According to DFT (LDA), TiAl2 [I41/amd] (+1.5% biaxial strain in the (001) plane) has a theoretical band gap of 0.0 eV.
At the DFT-r2SCAN level, Y4HfN5 [No. 87] shows a lattice constant a of 7.596 Å, a lattice constant c of 4.806 Å, a density of 7.237 g/cm³ and a mean distance to the nearest neighbour of 2.332 Å.
At the DFT-r2SCAN level, Hf4C3O [R-3m] shows a density of 12.82 g/cm³, a mean distance to the nearest neighbour of 2.262 Å, a lattice constant a of 3.282 Å, a lattice constant c of 31.90 Å and a mean distance from the Hf site to its 6 nearest neighbours of 2.317 Å.
According to vdW-DF3-opt2, Rh2AuGe [Fm-3m] (on the lattice of Rh2CuGe) has a density of states within about 0.2 eV of the Fermi level of 0.483 states/eV per atom, a mean Fermi velocity of 4.309 10⁵ m/s, a shear modulus (Hill average) of 38.67 GPa, a Young's modulus (Hill average) of 112.1 GPa, an elastic constant C11 of 420.3 GPa and an elastic constant C12 of 348.6 GPa.
At the DFT-r2SCAN level, Ga2TeS [P4/mmm] shows a density of 5.705 g/cm³, a mean distance to the nearest neighbour of 2.777 Å, a lattice constant a of 3.959 Å, a lattice constant c of 5.553 Å and a mean distance from the Ga site to its 6 nearest neighbours of 2.792 Å.
According to HISS, ZrSSe [No. 31] has a theoretical band gap of 1.7 eV. As measured, ZrSSe (alloy, P-3m1) has a band gap of 1.32 eV (optical absorption).
At the vdW-DF2 level, HfNbSe3Te [No. 156] shows a volume of 28 Å³ per atom.
At the DFT-PBEsol level, Mo2S2SeTe [No. 11] shows a volume of 21 Å³ per atom.
At the PBEsol+DMFT level, GaVO4 [No. 30] shows a theoretical band gap of 2.7 eV.
According to revTPSS, Ba2ScBiPb2O9 [No. 65] (remark: doubtful: it includes the strain energy of another functional's geometry) has an energy of formation of -1.9 eV per atom.
At the MS-B86bl level, In4Bi3Sb [No. 107] shows a volume of 30 Å³ per atom.
At the DFT (LDA) level, Mn2GeBr6 [No. 162] shows a volume of 25 Å³ per atom.